First-principles data

With hybrid DFT (HSE06), we obtain for a neutral titanium-on-vanadium antisite defect in tetragonal Ti2VO6 (P4_2/mnm, #136) (36-atom cell) (remark: doubtful) a calculated maximum gap around the Fermi energy of 2.230 eV.
Calculations on zirconium incorporated on the tin sublattice in orthorhombic calcium orthostannate (Pbam, #55) (1 in 4) with r2SCANh yield a calculated maximum gap around the Fermi energy of 4.428 eV and a calculated occupied-unoccupied gap of 4.428 eV. Experimentally, undoped Ca2SnO4 (Pbam) has a band gap of 5.05 eV.
With hybrid DFT (HSE06), we obtain for platinum incorporated on the copper sublattice in chalcostibite copper antimony disulfide (1 in 8) a calculated maximum gap around the Fermi energy of 0.791 eV and a calculated occupied-unoccupied gap of 0.000 eV. In the lab, CuSbS2 (Pnma) shows an optical gap of 1.4 eV (taken as an indirect edge, at an unstated temperature, by diffuse reflectance, on a powder).
With HSE12, we obtain for monoclinic Cd2SeTe (Pm, #6) a calculated maximum gap around the Fermi energy of 1.372 eV and a calculated occupied-unoccupied gap of 1.372 eV.
With HISS+SOC, we obtain for wurtzite-stannite Ag2HgSnSe4 a calculated maximum gap around the Fermi energy of 0.845 eV and a calculated occupied-unoccupied gap of 0.845 eV.
With DFT (r2SCAN), we obtain for Zr substituting for Sr (9-fold site) in Sr4Ti3O10 (I4/mmm) (25% Zr) (remark: doubtful: the cells may be in different spin or electronic states, so their differences needn't come from the stated change) a calculated maximum gap around the Fermi energy of 2.642 eV. In the lab, Sr4Ti3O10 (I4/mmm) shows a band gap of 3.39 eV (film, 49.3 nm, in the basal plane, ellipsometry and reflectivity).
With hybrid DFT (HSE06), we obtain for cubic Rb2CdNiF6 (Fm-3m, #225) (remark: not the ground state) a calculated maximum gap around the Fermi energy of 5.394 eV, a calculated occupied-unoccupied gap of 5.394 eV and a largest on-site spin moment of 1.803 μ_B.
With DFT (r2SCAN), we obtain for tin incorporated on the gallium sublattice in tetragonal NaGaGeO4 (I-4, #82) (1 in 5) a calculated maximum gap around the Fermi energy of 2.985 eV and a calculated occupied-unoccupied gap of 0.000 eV.
With hybrid DFT (HSE06), we obtain for orthorhombic Fr2TlTaO4 (Imm2, #44) a calculated maximum gap around the Fermi energy of 4.799 eV and a calculated occupied-unoccupied gap of 4.799 eV.
Calculations on a neutral arsenic vacancy (9-fold site) in monoclinic K3NaCu2As2 (Pm, #6) (32-atom cell) with SCAN0 (remark: doubtful) yield a calculated maximum gap around the Fermi energy of 1.403 eV.
With DFT (r2SCAN), we obtain for niobium incorporated on the silicon sublattice (site 2 of 3) in 6H-silicon carbide (1 in 24) a calculated maximum gap around the Fermi energy of 1.903 eV and a calculated occupied-unoccupied gap of 0.000 eV. As measured, undoped SiC (6H, P63mc) has a band gap of 3.0 eV (300 K).
Calculations on Mg2Zn3S4Se (Cm) with hybrid DFT (HSE06) yield a calculated maximum gap around the Fermi energy of 3.211 eV and a calculated occupied-unoccupied gap of 3.211 eV.
With hybrid DFT (HSE06), we obtain for Ge substituting for As in Ba2Ag2AsSb (P-6m2) (1 in 4) a calculated maximum gap around the Fermi energy of 0.399 eV and a calculated occupied-unoccupied gap of 0.000 eV.
With AK13, we obtain for trigonal cesium scandium molybdate (P-3m1, #164) a calculated maximum gap around the Fermi energy of 4.113 eV and a calculated occupied-unoccupied gap of 4.113 eV.
Calculations on a neutral aluminum-on-indium antisite defect (site 2 of 2) in triclinic InAl2As3 (P1, #1) (24-atom cell) with hybrid DFT (HSE06) yield a calculated maximum gap around the Fermi energy of 1.910 eV and a calculated occupied-unoccupied gap of 1.910 eV.
Calculations on platinum incorporated on the nickel sublattice in double perovskite Ca2NiWO6 (1 in 4) with DFT (r2SCAN) (remark: doubtful) yield a calculated maximum gap around the Fermi energy of 0.519 eV.
Calculations on a neutral O vacancy (2-fold site) in ScAgCr2O8 (I-4m2) (36-atom cell) with DFT (r2SCAN) yield a calculated maximum gap around the Fermi energy of 0.426 eV and a calculated occupied-unoccupied gap of 0.367 eV.
With HSE06+D3(BJ), we obtain for B substituting for Sb (3-fold site) in stibnite Sb2S3 (Pnma) (1 in 24) a calculated maximum gap around the Fermi energy of 1.902 eV and a calculated occupied-unoccupied gap of 1.902 eV. In experiments on undoped Sb2S3 (antimonite, Pnma), the band gap is 1.7 eV.
Calculations on silver incorporated on the calcium sublattice in monoclinic double perovskite Sr2CaMoO6 (1 in 4) with RS-DDH (remark: doubtful) yield a calculated maximum gap around the Fermi energy of 1.699 eV. In the lab, undoped Sr2CaMoO6 (P21/c) shows a band gap of 2.7 eV (powder, diffuse reflectance).
With hybrid DFT (HSE06), we obtain for germanium incorporated on the vanadium sublattice in tetragonal scheelite bismuth vanadate (1 in 4) a calculated maximum gap around the Fermi energy of 2.929 eV and a calculated occupied-unoccupied gap of 0.000 eV.
Calculations on S substituting for Te in Cu3NbSe3Te (R3m) (1 in 4) with hybrid DFT (HSE06) yield a calculated maximum gap around the Fermi energy of 1.952 eV and a calculated occupied-unoccupied gap of 1.952 eV.
With hybrid DFT (HSE06), we obtain for O substituting for Se in stannite Cu2CdSnSe4 (I-42m) (1 in 16) a calculated maximum gap around the Fermi energy of 0.455 eV and a calculated occupied-unoccupied gap of 0.455 eV. In experiments on undoped Cu2CdSnSe4 (I-42m), the band gap is 0.89 eV.
Calculations on a neutral silver-on-vanadium antisite defect in tetragonal AgCu2VSe4 (P-42m, #111) (32-atom cell) with hybrid DFT (HSE06) yield a calculated maximum gap around the Fermi energy of 0.899 eV, a calculated occupied-unoccupied gap of 0.000 eV, a total magnetization of the cell of 4 μ_B and a largest on-site spin moment of 0.407 μ_B.
With hybrid DFT (HSE06), we obtain for phosphorus incorporated on the oxygen sublattice in orthorhombic cesium peroxide (Cmce, #64) (1 in 16) a calculated maximum gap around the Fermi energy of 1.381 eV, a calculated occupied-unoccupied gap of 1.381 eV, a total magnetization of the cell of 1 μ_B and a largest on-site spin moment of 0.167 μ_B.